Computed values

Task: estimate the HSE result for zincblende cadmium monoxide.
Answer: calculated minimum direct energy gap 0.991 eV
In the lab, CdO (Fm-3m) shows a smallest direct gap of 2.29 eV (polycrystal, optical, degenerate n-type, annealed at 1000 C, Burstein shifted, photocurrent spectroscopy).

Q: What does r²SCAN give for orthorhombic W₂Al₂S₅O₃ [Imm2]?
A: The volumetric mass density is 5.668 g cm⁻³, the mean nearest-neighbour (NN) spacing is 2.045 Å, the unit-cell edge length a is 6.290 Å, the length of lattice vector b is 8.500 Å, the lattice constant c is 6.904 Å and the mean nearest-neighbour (NN) distance of oxygen for a coordination number of 3 is 2.004 Å.

Q: What does optB88-vdW give for monoclinic LaNi [C2/m]?
A: The electronic DOS in a window of about ±0.4 eV centered on the Fermi energy is 1.227 states/eV per atom.

Task: estimate the CAM-B3LYP result for tetragonal BeAg₂TiSe₄ [I4̄] (under 2 GPa).
Answer: calculated minimum direct energy gap 5.123 eV

Q: What does GGA-PBEsol give for cubic ZrCo₄Sn [F4̄3m] (remark: without LO-TO splitting)?
A: The top zone-centre optical mode is 334 cm⁻¹.

Task: estimate the r2SCAN+D4 result for monoclinic InGaN₂ [Cm].
Answer: E_form -0.37 eV per atom

Task: estimate the GGA-PBEsol result for rhombohedral YCd₂AsO₆ [R3].
Answer: average volume per atom 12.0 A^3/atom

Task: estimate the PET-OMat-S (machine-learned potential) result for MoPt2-type VNi₂.
Answer: average volume per atom 11.4 A^3/atom
Measurements on it find a volume of 11.57 Å³/atom (diffraction).